Computed values

MoNbS₄ in Pm, monoclinic by r²SCAN (remark: doubtful: it includes the strain energy of another functional's geometry) → ΔH_mix relative to MoS₂ (R3m) and NbS₂ (R3m) 8.020 meV/atom
zinc silicon diarsenide (ZnSiAs₂) in Pna2₁, orthorhombic by GGA-PBEsol (remark: doubtful) → direction-averaged optical dielectric constant 12.50, n∞ (orientational average) 3.536; vs experiment: ZnSiAs2 (I-42d): electronic permittivity = 10.308 (in the basal plane); ZnSiAs2 (chalcopyrite, I-42d): refractive index = 3.19 (at 10600 nm)
cadmium monoxide (CdO) in P3m1, trigonal by GGA-PBEsol (remark: without LO-TO splitting) → highest Γ-point phonon frequency 447 cm⁻¹; vs experiment: CdO (rocksalt, Fm-3m): highest zone-centre phonon = 262 cm⁻¹ (infrared measurements)
RhY₂ in Fm3̄m, cubic by GGA-PBEsol (remark: without LO-TO splitting) → highest Γ-point phonon frequency 171 cm⁻¹
In₂SSe₂ in I4₁md, tetragonal by r2SCAN+rVV10 → cell volume per atom 32.9 A^3/atom
Zn₃Mg₂SSe₄ in R3m, rhombohedral by PET-OMat-S (machine-learned potential) → single-crystal elastic constant C44 17.29 GPa, isotropic Poisson ratio (VRH) 0.318, longitudinal sound velocity vl (polycrystalline) 4.461 km s⁻¹, transverse sound velocity vt of the polycrystalline aggregate 2.307 km s⁻¹, ΘD (elastic) 265.9 K
MgV2Cl6 in C2/m by optPBE-vdW (remark: not the ground state) → CBM effective mass 1.98 m_0
AlIn₃PAs₃ in Cm, monoclinic by PBE0 → cell volume per atom 26.2 A^3/atom
InSc₇ in Fm3̄m, cubic by DFT-LDA → DOS within ~0.2 eV of EF 1.382 states/eV per atom
Hg4Se3Te in R3m by r2SCAN+SOC (remark: doubtful: it includes the strain energy of another functional's geometry) → ΔHf -0.26 eV per atom
SnTaHf₂ in Cmcm, orthorhombic by GGA-PBEsol → ΘD (elastic) 244.9 K
KRbLiAs in F4̄3m, cubic by r²SCAN → ΔHf -0.19 eV per atom